Calculated properties

MoV2Se2Te4 in #156 by vdW-DF-C09 -> net spin moment 0.2 Bohr magnetons per atom
Ti2SrEuO6 in #121, at p = 6 GPa by HSE12s -> net spin moment 0.7 Bohr magnetons per atom
GaFe2Mn in #123 by HISS -> net spin moment 2.4 Bohr magnetons per atom
MnGaLi2Se4 in #10 by DFT (PBEsol) -> net spin moment 0.5 Bohr magnetons per atom
V3SrO8 in #11 by DFT (PBEsol) -> net spin moment 0.1 Bohr magnetons per atom
VKHFBr2 in #47, in the KVHFCl2 lattice by HSE06 hybrid DFT -> net spin moment 0.3 Bohr magnetons per atom
CoLaO3 in #74, at p = 3 GPa by DFT (PBEsol) -> net spin moment 0.2 Bohr magnetons per atom [experiment: CoLaO3 (phase not stated): saturation moment per atom = 0.12 μB (10 K, tensile-strained epitaxial film on LSAT(110), magnetization curve)]
Pt2USi2 in #139 by HSE06 hybrid DFT -> net spin moment 0.1 Bohr magnetons per atom
Cu3BaO4 in #65, uniaxially strained by -1.5% along [100] by HSE06 hybrid DFT (remark: doubtful) -> net spin moment 0.1 Bohr magnetons per atom
HfZrIr2Co2In2 in P-4m2, -2.4% biaxial strain in the (001) plane by v2-sregTM -> net spin moment 0.3 Bohr magnetons per atom
MnGe in #198, (111) in-plane biaxial strain of +2% by HSE06 hybrid DFT -> net spin moment 1.4 Bohr magnetons per atom [experiment: unstrained MnGe (B20, P213): saturation moment per atom = 0.95 μB (in a saturating field, 5 K, approximate; field-induced technical saturation above about 13 T, helimagnet, magnetization curves)]
Rh2NpGe2 in #139, uniaxially strained by +1.5% along [001] by r2SCAN meta-GGA -> net spin moment 0.9 Bohr magnetons per atom
AlCoCa2O6 in #12, in the Ca2IrAlO6 lattice by HSE06 hybrid DFT -> net spin moment 0.2 Bohr magnetons per atom
Pt3Co in #129 by HSE06 hybrid DFT -> net spin moment 0.9 Bohr magnetons per atom [experiment: Co0.25Pt0.75 (Pm-3m): saturation moment per atom = 0.7 μB]
Ni5Co3Si4 in #156 by DFT (PBEsol) (remark: doubtful) -> net spin moment 0.0 Bohr magnetons per atom
PtVSe3Te in #6 by r2SCAN+D3(BJ) -> net spin moment 0.2 Bohr magnetons per atom
MgVN2 in R-3m, spins ferromagnetic by v2-sregTM -> net spin moment 0.2 Bohr magnetons per atom
CoNi4Fe3 in I4/mmm, on the lattice of CoPt4Fe3 by r2SCAN meta-GGA (remark: doubtful: the cells may be in different spin or electronic states, so their differences needn't come from the stated change) -> net spin moment 1.5 Bohr magnetons per atom
MnSe in #194 by WC (remark: not the ground state) -> net spin moment 1.9 Bohr magnetons per atom
Pt3Co4Ge4 in P3m1 by DFT (PBEsol) -> net spin moment 0.1 Bohr magnetons per atom
Pt4Fe4Ga in I4/mmm by r2SCAN meta-GGA -> net spin moment 1.4 Bohr magnetons per atom
Mn2AgAl3 in P4/mmm by SCAN+rVV10 -> net spin moment 0.8 Bohr magnetons per atom
Pd6MnZr in #123 by HSE12s -> net spin moment 0.6 Bohr magnetons per atom
Mn23C6 in #225, at p = 6 GPa by DFT (PBEsol) (remark: doubtful) -> net spin moment 0.3 Bohr magnetons per atom